First-principles data

Within rev-vdW-DF2, a 2D sheet of Ga5InTe6 in Cm, #8 (number of layers: 2) is found to have a theoretical minimum direct energy gap of 1.160 eV.

Within PBE0@PBE, the (100) facet of BAl2P2As in Imm2, #44 (7.3 Å thick film) is found to have a theoretical minimum direct energy gap of 2.423 eV.

Within PBEsol, the (11-20) facet of Cd2SSe in R3m, #160 (8.4 Å thick film) is found to have a theoretical minimum direct energy gap of 1.502 eV.

Within LDA, the (010) facet of monoclinic zirconia (7.9 Å thick film) is found to have a theoretical minimum direct energy gap of 2.204 eV. When bulk ZrO2 (monoclinic, P21/c) is measured, the smallest direct gap is 5.3 eV (electron energy loss spectroscopy).

HfSn2SSe5 in Cm was studied in LDA (remark: doubtful: the gap is so narrow that the bands may be crossed or inverted), where its theoretical minimum direct energy gap equals 0.379 eV.

A 2D sheet of PbMgO2 in P4mm, #99 (number of layers: 4) was studied in HSE06@PBE, where its theoretical minimum direct energy gap equals 2.929 eV.

Within r²SCAN+D3(BJ), a 2D sheet of InSbSe3 in R3m, #160 (1L) is found to have a theoretical minimum direct energy gap of 1.506 eV. Experimentally, bulk InSbSe3 (Pnma) has a band gap of 0.92 eV (optical measurement).

Within HSE06@PBE, the (11-20) facet of MgCdSSe in R3m, #160 (6.3 Å thick film) is found to have a theoretical minimum direct energy gap of 3.063 eV.

The (110) surface of HfGeTe4 in Cmc21 (3.8 Å film) was studied in HSE06@PBE, where its theoretical minimum direct energy gap equals 1.886 eV.

The (10-10) facet of SiSn in P6_3mc, #186 (slab thickness 7.3 Å, H-passivated) was studied in HSE06@PBE, where its theoretical minimum direct energy gap equals 1.561 eV.

The (110) facet of tiemannite (mercury selenide) (15.5 Å thick film) was studied in HSE06, where its theoretical minimum direct energy gap equals 0.678 eV. Experiment gives bulk HgSe (F-43m) a band gap of 0.0 eV (zero-gap material).

The (110) facet of CuInTe2 (copper indium telluride) in I-42d, #122 (6.5 Å thick film) was studied in PBEsol, where its theoretical minimum direct energy gap equals 0.657 eV. Experimentally, bulk CuInTe2 (I-42d) has a band gap of 1.06 eV.